Simulation summary

Experiment gives FeO (Fm-3m) an ordered moment of 4.03 μB (for Fe, for the composition Fe₀.₉₉O, at 8 K, by neutron diffraction, on a powder). According to PBEsol+U, iron(II) oxide (I-4m2) has a density of states within about 0.4 eV of the Fermi level of 0.847 states/eV per atom and a largest spin moment on one atom of 3.555 μB. At the DFT-PBE level, NiCo₂RuSi₈ (R3m) (-2% equibiaxial strain in (10-10)) shows a density of states within about 0.4 eV of the Fermi level of 0.327 states/eV per atom, an energy relative to the unstrained cell of 8.253 meV/atom and a mean in-plane stress, positive in tension of -4.796 GPa. According to LDA+SOC, MoW₃Te₈ (Pm) (+1.5% [001] uniaxial strain) has a density of states within about 0.4 eV of the Fermi level of 0.324 states/eV per atom. According to DFT-PBEsol, Pb3Ge7C2 (Cm) (on the lattice of Sn3Ge7C2) has a density of states within about 0.4 eV of the Fermi level of 0.281 states/eV per atom. According to DFT-r2SCAN, Co₃Pt₂PdO₆ (C2/m) (remark: doubtful) has a density of states within about 0.4 eV of the Fermi level of 0.197 states/eV per atom. According to DFT-PBEsol, Al₁₀Cu₂Co₂Ir (P4mm) has a density of states within about 0.4 eV of the Fermi level of 0.449 states/eV per atom. According to SCAN, HgNiF₃ (Pm-3m) (ferromagnetic configuration) has a density of states within about 0.4 eV of the Fermi level of 0.338 states/eV per atom, a spin polarisation near the Fermi level of -2.42 % and a largest spin moment on one atom of 1.805 μB. At the DFT-PBE level, MoW₃Ta₂N₆ (P3m1) (under biaxial strain of +3% in the (11-20) plane, other dimensions fixed) shows a density of states within about 0.4 eV of the Fermi level of 0.676 states/eV per atom, an energy relative to the unstrained cell of 43.38 meV/atom and a mean in-plane stress, positive in tension of 17.75 GPa. At the DFT-r2SCAN level, NbTaCN (P31m) shows a density of states within about 0.4 eV of the Fermi level of 0.491 states/eV per atom. At the DFT-PBE level, Ag6TeSe5 (P3m1) (-1.5% biaxial strain in the (0001) plane) shows a density of states within about 0.4 eV of the Fermi level of 0.349 states/eV per atom, an energy relative to the unstrained cell of 2.952 meV/atom and a mean in-plane stress, positive in tension of -1.078 GPa. According to vdW-DF2, Pd₄PtCo₄Fe₃ (Pmm2) (under biaxial strain of -2.25% in the (010) plane, other dimensions fixed) has a density of states within about 0.4 eV of the Fermi level of 0.765 states/eV per atom, a spin polarisation near the Fermi level of -55.77 % and a largest spin moment on one atom of 2.879 μB. According to SCAN, WCrO4 (Cmmm) (remark: doubtful: the cell's symmetry or starting geometry may have kept it from a lower structure) has a density of states within about 0.4 eV of the Fermi level of 0.155 states/eV per atom and a largest spin moment on one atom of 2.783 μB. According to DFT-r2SCAN, HfZr5N6 (P-6m2) (+1.2% biaxial strain in the (10-10) plane) has a density of states within about 0.4 eV of the Fermi level of 0.274 states/eV per atom, an energy relative to the unstrained cell of 5.901 meV/atom and a mean in-plane stress, positive in tension of 6.646 GPa. At the DFT-PBE level, Al₆Cu₅Rh (Pmmm) (remark: doubtful) shows a density of states within about 0.4 eV of the Fermi level of 0.232 states/eV per atom. At the DFT-PBEsol level, fct PtCo (spin polarization neglected) shows a density of states within about 0.4 eV of the Fermi level of 2.101 states/eV per atom and an energy relative to the ferromagnetic start of 274.3 meV per Co atom. According to DFT-r2SCAN, Sb₂TaOsO₈ (I-4) has a density of states within about 0.4 eV of the Fermi level of 0.166 states/eV per atom, a spin polarisation near the Fermi level of -54.19 % and a largest spin moment on one atom of 0.562 μB. According to DFT (LDA), LiW2O4 (Fd-3m) (at 9 GPa) has a density of states within about 0.4 eV of the Fermi level of 0.368 states/eV per atom. According to rev-vdW-DF2, Mo₃WSTe₇ (Pm) (applied [010]–[001] shear of +2.25%) has a density of states within about 0.4 eV of the Fermi level of 0.346 states/eV per atom, an energy relative to the unstrained cell of 0.959 meV/atom and a shear stress of 0.551 GPa. According to DFT-PBE, manganese tetraboride (Pnnm) (ferromagnetic (001) sheets with alternating magnetization) has a density of states within about 0.4 eV of the Fermi level of 0.197 states/eV per atom, a largest spin moment on one atom of 0.631 μB and an energy relative to the ferromagnetic start of -6.04 meV per Mn atom. At the rev-vdW-DF2 level, Nb₄TaTiN₆ (P3m1) (applied [0001]–[1-100] shear of +6.75%) shows a density of states within about 0.4 eV of the Fermi level of 0.282 states/eV per atom. At the PBE+D3(BJ) level, MoHfSe₄ (P-3m1) (+0.75% equibiaxial strain in (0001)) shows a density of states within about 0.4 eV of the Fermi level of 0.187 states/eV per atom, an energy relative to the unstrained cell of 1.285 meV/atom and a mean in-plane stress, positive in tension of 1.369 GPa. According to vdW-DF, V₂HfWO₈ (Cmmm) (ferromagnetic (001) sheets with alternating magnetization) has a density of states within about 0.4 eV of the Fermi level of 0.652 states/eV per atom and a largest spin moment on one atom of 1.233 μB. At the DFT-r2SCAN level, WTeReSe₉ (P3m1) shows a density of states within about 0.4 eV of the Fermi level of 0.422 states/eV per atom. According to DFT-PBE, Pt2AlO4 (Fd-3m) (on the lattice of Ni2AlO4) (remark: doubtful) has a density of states within about 0.4 eV of the Fermi level of 0.794 states/eV per atom. At the DFT-PBE level, MoCrN₂ (P3m1) (-3% [1-100] uniaxial strain) shows a density of states within about 0.4 eV of the Fermi level of 0.546 states/eV per atom, an energy relative to the unstrained cell of 12.27 meV/atom and a uniaxial stress, positive in tension of -14.50 GPa. At the DFT-PBEsol level, Bi₃GaIn₂ (C222) (-0.8% equibiaxial strain in (100)) shows a density of states within about 0.4 eV of the Fermi level of 0.373 states/eV per atom and a mean in-plane stress, positive in tension of -0.555 GPa. At the WC level, Ir5NiGe3Si3 (Imm2) shows a density of states within about 0.4 eV of the Fermi level of 0.379 states/eV per atom. At the DFT-PBEsol level, Ti₇HfSi₈ (Pm) (-4.5% equibiaxial strain in (001)) shows a density of states within about 0.4 eV of the Fermi level of 0.417 states/eV per atom, an energy relative to the unstrained cell of 59.59 meV/atom and a mean in-plane stress, positive in tension of -13.97 GPa. At the DFT (LDA) level, Mo₂Sn₂S₇Se (P3m1) (uniaxially strained by +1.5% along [11-20], zero transverse strain) shows a density of states within about 0.4 eV of the Fermi level of 0.197 states/eV per atom, an energy relative to the unstrained cell of 2.117 meV/atom and a uniaxial stress, positive in tension of 2.395 GPa. At the r2SCAN+D3(BJ)-ATM+SOC level, Al₃B₅N₈ (P3m1) shows a density of states within about 0.4 eV of the Fermi level of 0.155 states/eV per atom. At the AM05 level, Ga₂PdLi (Fm-3m) shows a density of states within about 0.4 eV of the Fermi level of 0.246 states/eV per atom. According to DFT-PBEsol, Y3Pd4 (R-3) (+1.5% uniaxial strain along [0001]) has a density of states within about 0.4 eV of the Fermi level of 0.526 states/eV per atom, an energy relative to the unstrained cell of 1.392 meV/atom and a uniaxial stress, positive in tension of 1.523 GPa.